Calculated properties

At the HSE06 level, Ti2MnPt2CoAl2 (C222) (C222 order) (remark: doubtful: it includes the strain energy of another functional's geometry) shows an energy relative to the P-4m2 order of -1.694 meV/atom.
At the LDA level, tetragonal Hf8PdRu3 (P4/mmm) shows a density of states within about 0.4 eV of the Fermi level of 0.889 states/eV per atom.
At the r2SCAN level, monoclinic LaO4W (C2/c) shows a density of states within about 0.4 eV of the Fermi level of 0.409 states/eV per atom.
At the LDA level, SrCuSeF (P4/nmm) (-0.75% biaxial strain in the (001) plane) shows a calculated band gap of 1.08 eV. When SrCuSeF (P4/nmm) is measured, the band gap is 2.8 eV (film, UV-vis-NIR optical transmission).